Computed values

PBEsol0 run on Mg₂ZrSiO₆ (R3, No. 146) finished: computed band-gap energy = 7.06 eV
PET-MAD-S 1.6 (machine-learned potential) run on copper dialuminide (Fm-3m, No. 225), with the lattice vectors of PtAl₂ finished: G_H = 54.37 GPa, E_Hill = 132.0 GPa, elastic stiffness coefficient c11 = 130.9 GPa, elastic stiffness coefficient c12 = 49.70 GPa, elastic stiffness coefficient c44 = 66.13 GPa, ν_VRH = 0.213 [experimental value: unstrained CuAl2 (I4/mcm): shear modulus 41.4 GPa (4.2 K, ultrasonic pulse-echo), Poisson's ratio 0.34; unstrained CuAl2 (theta phase, I4/mcm): Young's modulus 109.9 GPa (4.2 K, pulse-echo-overlap ultrasound)]
DFT-PBEsol run on PbCdTe₂ (R-3m, No. 166) finished: atomic volume = 29.8 Å^3/atom
DFT-PBEsol run on Hf₂ZrNbN₄ (Cmmm, No. 65) finished: bulk modulus B_0 = 291 GPa
DFT-r2SCAN run on GaAl₂Sb₃ (Cc, No. 9) finished: computed direct band gap = 1.310 eV
PET-OMat-S (machine-learned potential) run on FeCo3Se8 (R-3) finished: bulk modulus B_0 = 110 GPa
DFT-PBEsol run on In4Si3O12 (I-43d) finished: formation energy per atom = -2.01 eV per atom
DFT-PBE run on Hf2V2Si3Ge (Pm) finished: atomic volume = 15.7 Å^3/atom
MACE-MPA-0 (machine-learned potential) run on La2Li3Ag (R-3m) finished: atomic volume = 24.4 Å^3/atom
DFT-HSE06 run on Y₂NClI₂ (P-4m2, No. 115) finished: computed direct band gap = 1.458 eV
SevenNet-0 (machine-learned potential) run on NbSiC₂ (P3m1, No. 156) finished: formation energy per atom = -0.07 eV per atom
DFT-PBE run on bcc tantalum metal, under 2 GPa pressure finished: lattice constant a = 3.310 angstrom, theoretical density = 16.57 g/cm3, ⟨d_NN⟩ = 2.867 angstrom, average Ta-site bond length (8 nearest neighbors) = 2.867 angstrom [experimental value: Ta (body-centered cubic, Im-3m) at ambient pressure: a = 3.303 Å (293 K); Ta (cubic, Im-3m) at ambient pressure: density 16.6 g/cm³]
PET-OMAD-S (machine-learned potential) run on Pb6S5Se (C2/m), at 2 GPa finished: atomic volume = 25.3 Å^3/atom
DFT-PBEsol run on LiZrPt₂ (Fm-3m, No. 225), under 2 GPa pressure finished: density of states within about 0.2 eV of the Fermi energy = 0.470 states/eV per atom, ⟨v_F⟩ = 7.546 10⁵ m/s
PET-MAD-S 1.6 (machine-learned potential) run on sodium tetrahydroborate (Cmcm, No. 63) finished: formation energy per atom = -0.33 eV per atom [experimental value: NaBH4 (Fm-3m): formation enthalpy -43.82 kcal/mol (298 K)]
DFT-r2SCAN run on ZrSi₆C₅Ge₂ (R3m, No. 160) finished: computed band-gap energy = 0.00 eV